Calculated properties

MnPSe (Pmn21)
functional: PBEsol+SOC
remark: doubtful: the gap is so narrow that the bands may be crossed or inverted
calculated minimum direct band gap: 0.127 eV

ScTaO4 (scandium tantalate) (Cmmm)
functional: PBEsol
calculated minimum direct band gap: 2.608 eV

hcp argon, at 8 GPa
functional: PBE0-1/3
calculated minimum direct band gap: 12.83 eV
experiment: Ar (Fm-3m) at ambient pressure: band gap 14.2 eV (exciton series limit in absorption and reflection)

CsNbO3 (caesium niobate) (R3m), on the lattice of TlNbO3
functional: HSE06
calculated minimum direct band gap: 4.547 eV

AlB2P2As (I-4m2), +3% biaxial strain in the (100) plane
functional: HSE06
calculated minimum direct band gap: 1.372 eV

orthorhombic CaZrO3 (Pnma)
functional: HSE03
calculated minimum direct band gap: 5.383 eV

CaTiF6 (Fm-3m)
functional: HLE17
calculated minimum direct band gap: 4.773 eV

Cs5CuO2Te (P4/mmm), at 1.5 GPa
functional: TPSSh
calculated minimum direct band gap: 1.841 eV

Bi2Ag3Rb2Fr (R-3m)
functional: B1WC
calculated minimum direct band gap: 1.902 eV

Cd6ZnSe7 (R3m)
functional: B3LYP+SOC
calculated minimum direct band gap: 1.584 eV

PtTeCl2 (P21/m)
functional: r2SCAN+rVV10+SOC
calculated minimum direct band gap: 1.862 eV

Cd2BaO3 (P-3m1), on the lattice of SrCd2O3
functional: LAK
calculated minimum direct band gap: 1.945 eV

GaNbO4 (gallium niobate) (P21212)
functional: HSE06
calculated minimum direct band gap: 3.866 eV

AlGaLi2Se4 (I-42m)
functional: HSE06
calculated minimum direct band gap: 2.724 eV

BaO2 (barium peroxide) (Cmcm)
functional: r2SCAN
calculated minimum direct band gap: 3.181 eV

RhAsS (P213)
functional: LDA
calculated minimum direct band gap: 1.511 eV

ZnAl4As4S (R3m), +1.6% biaxial strain in the (0001) plane
functional: HISS
calculated minimum direct band gap: 2.642 eV

Al4N3P (Cm)
functional: LDA
calculated minimum direct band gap: 0.431 eV

Al7PAs6 (R3m), on the lattice of Ga7PAs6
functional: HSE06
calculated minimum direct band gap: 2.882 eV

BeMg2S3 (Cc), +4.5% shear strain between [010] and [001]
functional: r2SCAN
calculated minimum direct band gap: 4.065 eV

Sc2Li2Se3Te (C2)
functional: HSE06
calculated minimum direct band gap: 3.166 eV

CuCaN (P42/mmc)
functional: HSE06
calculated minimum direct band gap: 1.438 eV

Bi2SiO5 (Cmc21), -2% uniaxial strain along [100]
functional: HSE06
calculated minimum direct band gap: 3.901 eV

SnHf3O8 (I-42m)
functional: optB88-vdW
calculated minimum direct band gap: 4.247 eV